Calculated properties

| Formula | Symmetry | System | Method | Remark | Result | observed |
|---|---|---|---|---|---|---|
| NiZnSb | F-43m | - | r2SCAN, for the best-conducting or the mean polarisation | - | first plasmon energy E_p (best-conducting or mean polarisation) 15.91 eV | - |
| MgZnTh2N4 | Pmc21 | - | PET-MAD, harmonic (on a structure that the potential relaxed and DFT didn't) | - | wavenumber of the lowest-lying q = 0 optical phonon computed with an ML potential (negative for an unstable mode) 49 cm⁻¹; maximum phonon frequency at Γ from a machine-learned interatomic potential (no NAC) 611 cm⁻¹; minimum phonon frequency over cell-doubling q-points with a machine-learned interatomic potential (negative values denote imaginary frequencies) 33 cm⁻¹; largest imaginary phonon frequency from a machine-learning potential (given as negative, 0 if none) 0 cm⁻¹; MLIP maximum phonon frequency 611 cm⁻¹; average vibrational frequency calculated with a machine-learned force field 284 cm⁻¹ | - |
| tetragonal YGe2 | I41/amd | - | DFT (r2SCAN) | - | net spin moment 0.00 μB/atom | - |
| trigonal Tl2SnAs2Se6 | P-3 | - | r2SCAN, of the electrons alone, at long wavelengths | - | birefringence Δn 0.452; refractive index n 3.173 | - |
| WO3 | Fd-3m | - | r2SCAN+rVV10 | - | formation energy per atom -2.26 eV per atom | WO3 (P21/c): formation enthalpy = -201.45 kcal/mol (298 K, yellow form) |
| cubic Cs3VO4 | I-43m | - | r2SCAN+rVV10 | - | volumetric mass density 4.55 g/cm³; energy above the convex hull of competing phases 105 meV/atom; cohesive energy E_c 4.64 eV per atom | - |
| orthorhombic YSnGe | Cmcm | - | DFT (r2SCAN) | - | flat-surface solar absorptance 41 %; −ε′/ε″ (555 nm) 0.11; 555 nm reflectivity 55 %; daylight transmittance at a film thickness of 10 nm 28 %; reflectance contrast between polarisations at 555 nm 9 points | - |
| monoclinic K4H3(OH) | Cm | - | evGW0 | - | theoretical bandgap 6.82 eV | - |
| orthorhombic RbAgF2 | Pmmn | - | DFT (r2SCAN) | - | atomic volume 17.7 Å^3/atom | - |
| monoclinic PtO2 | C2/m | - | DFT (r2SCAN) | - | atomic volume 11.1 Å^3/atom | - |
| tetragonal LuIn5P6S24 | P-4 | NSP calculation | r2SCAN+rVV10 | - | volumetric mass density 3.24 g/cm³; cohesive energy E_c 3.71 eV per atom | - |
| tetragonal SrSnP | P4/nmm | - | anisotropic Eliashberg theory in r2SCAN | - | anisotropic Eliashberg T_c (r2SCAN) 1.7 K | superconducting temperature = 2.3 K (by heat capacity, on a single crystal) |
| tetragonal ZrCu2Si2 | I4/mmm | - | DFT (r2SCAN) | - | atomic volume 14.2 Å^3/atom | - |
| tetragonal ordered Sr3Mg0.5Cd0.5 | P4/mmm | - | DFT (r2SCAN) | - | atomic volume 45.5 Å^3/atom | - |
| YCoB2 | Pnma | - | r2SCAN, from the Fermi surface | - | average plasma frequency ω_p 1.37 eV | - |
| CaB2O4 | C2 | - | DFT (r2SCAN) | - | volumetric mass density 2.73 g/cm³; energy above the convex hull of competing phases 31 meV/atom; cohesive energy E_c 6.59 eV per atom | CaB2O4 (calciborite, Pccn): density = 2.89 g/cm³ (calculated from X-ray cell) |
| cubic WSI | F-43m | - | DFT (r2SCAN) | - | volumetric mass density 8.00 g/cm³; energy above the convex hull of competing phases 76 meV/atom; cohesive energy E_c 4.57 eV per atom | - |
| ferroelectric LiNbO3 | - | - | hybrid DFT (HSE06) | - | formation energy per atom -2.66 eV per atom | formation enthalpy = -1338 kJ/mol |
| cubic RuPdBe2 | Fm-3m | - | DFT (r2SCAN) | - | net spin moment 0.00 μB/atom | - |
| orthorhombic SbSBr | Pnma | - | r2SCAN+rVV10 | - | theoretical Kane parameter E_p for the transition across the lowest direct bandgap 0.27 eV; theoretical absorption onset offset E_onset − E_g 0.22 eV | - |
| orthorhombic ThB2C | Pmma | - | DFT (PBEsol) | - | net spin moment 0.00 μB/atom | - |
| trigonal Rb2CuRhBr6 | P-3m1 | - | r2SCAN+rVV10 | - | lowest optic-mode frequency ω_opt,min 33 cm⁻¹; maximum zone-center phonon frequency with LO-TO splitting 245 cm⁻¹; in-phase vibration frequency of Cu and its periodic replicas 80 cm⁻¹ | - |
| orthorhombic CaSiO3 | Cmcm | - | r2SCAN, of the electrons alone, at long wavelengths | - | refractive index n 1.648; birefringence Δn 0.040 | CaSiO3 (wollastonite, P-1): size of the birefringence = 0.014 (at 589 nm, gamma minus alpha); CaSiO3 (β, wollastonite, P-1): refractive index = 1.61 |
| rhombohedral AlTiO3I | R-3 | - | an independent-particle absorption spectrum (r2SCAN, shifted to G0W0's gap) | - | theoretical absorption onset offset E_onset − E_g 0.11 eV | - |
| tetragonal NaYCu2O4 | P4/mmm | - | DFT (r2SCAN) | - | theoretical E_g^dir 1.11 eV | - |
| double perovskite Ba2LuBiO6 | - | - | DFT (r2SCAN) | - | shear modulus G 82 GPa; Young's modulus of elasticity 205 GPa | - |
| huntite-type YSc3(BO3)4 | - | - | r2SCAN, static, by perturbation theory | - | powder average of the second-order non-linear coefficient d at zero frequency 1.78 pm/V; maximum static SHG coefficient for parallel polarizations 2.58 pm/V | - |
| orthorhombic WOBr3 | Immm | - | r2SCAN+rVV10 | - | lowest optic-mode frequency ω_opt,min 14 cm⁻¹; maximum zone-center phonon frequency with LO-TO splitting 755 cm⁻¹ | - |
| triclinic Nd3Gd(BO3)4 | P1 | - | DFT (r2SCAN) | 4f moments left out; the magnetic order is undecided | net spin moment 0.35 μB/atom | - |
| monoclinic Li5InO4 | C2/m | - | r2SCAN+rVV10 | - | volumetric mass density 3.93 g/cm³; cohesive energy E_c 4.21 eV per atom | - |
| trigonal Ge2As2Te5 | P-3m1 | - | r2SCAN+rVV10 | - | formation energy per atom -0.01 eV per atom | - |
| tetragonal Re2BeAl | P4mm | - | DFT (r2SCAN) | - | theoretical bandgap 0.00 eV | - |